With rev-vdW-DF2, we obtain for MnTe$_{4}$Zr (#164) (cell parameters taken from TiMnTe$_{4}$) a computed VBM–CBM gap of 0.00 eV.
With DFT (LDA), we obtain for InN$_{3}$W (#26) (+3% biaxial strain parallel to (001)) a computed VBM–CBM gap of 1.08 eV.
Calculations on Ba4SrPbN2Bi2 (Cmmm) with HSE12 yield a computed VBM–CBM gap of 0.62 eV.
Calculations on Ag$_{6}$Ge$_{2}$O$_{7}$ (#4) (under uniaxial strain of +2% in the [001] direction, other dimensions fixed) with hybrid DFT (HSE06) yield a computed VBM–CBM gap of 1.19 eV.
With DFT (r2SCAN), we obtain for TaWMo2Se8 (P-6m2) a computed VBM–CBM gap of 0.00 eV.
With r2SCAN+rVV10, we obtain for K$_{2}$O$_{7}$SrTa$_{2}$ (#139) a computed VBM–CBM gap of 2.59 eV. Measurements on it find a band gap of 3.8 eV (powder, diffuse reflectance).
Calculations on S$_{4}$VY (#88) with TASK yield a computed VBM–CBM gap of 0.95 eV.
Calculations on PbGeSi (P-3m1) (+2.4% biaxial strain in the (0001) plane, other dimensions held) with hybrid DFT (HSE06) yield a computed VBM–CBM gap of 0.00 eV.
Calculations on Ga$_{2}$S$_{3}$Te$_{2}$ (#12) with r2SCANh yield a computed VBM–CBM gap of 1.29 eV.
Calculations on VCuAl (P4/nmm) (-0.5% biaxial strain in the (100) plane) with WC yield a computed VBM–CBM gap of 0.00 eV.
With DFT-PBEsol, we obtain for InGa2Sb3 (Imm2) a computed VBM–CBM gap of 0.00 eV.
Calculations on AgLiNaTaTe$_{4}$ (#16) (cell parameters taken from LiAgCuTaTe$_{4}$) with hybrid DFT (HSE06) yield a computed VBM–CBM gap of 1.26 eV.